Measurements on NaCl (Fm-3m) find a highest zone-centre phonon of 164 cm⁻¹ (film, far-infrared transmission). rock-salt NaCl was studied in DFT-LDA (remark: without LO-TO splitting), where its highest Γ-point phonon frequency equals 189 cm⁻¹. Within DFT (PBE), monoclinic LuYLa$_{2}$O$_{6}$ (#6) is found to have a d$_{min}$(Lu–first shell) of 2.197 angstrom and a maximum first-shell Lu–neighbour separation r$_{max}$ of 2.685 angstrom. Within DFT-LDA, rhombohedral Sn$_{2}$AlInO$_{6}$ (#146) (+1% biaxial strain in the (0001) plane, other dimensions held) is found to have a CBM effective mass of 1.46 mₑ. RhIrO4 (Cmmm) (-0.8% uniaxial strain along [001]) was studied in DFT (PBEsol), where its maximum first-shell Rh–neighbour separation r$_{max}$ equals 1.978 angstrom and its avg. transverse strain ε$_{T}$ equals 0.286 %. rhombohedral InScN$_{2}$ (#166) was studied in DFT (PBEsol), where its CBM effective mass equals 0.69 mₑ. tetragonal SnRuPb$_{2}$O$_{6}$ (#87) was studied in r2SCAN meta-GGA, where its magnetic moment equals 0.2 μB per atom. Within HSE06@PBE, orthorhombic AuK$_{2}$As (#63) (+2% biaxial strain in the (001) plane) is found to have a calculated min. direct gap of 1.631 eV. rhombohedral Al$_{3}$In$_{4}$P$_{7}$ (#160) was studied in PET-MAD-S 1.6 (machine-learned potential) (remark: without LO-TO splitting), where its highest Γ-point phonon frequency equals 456 cm⁻¹.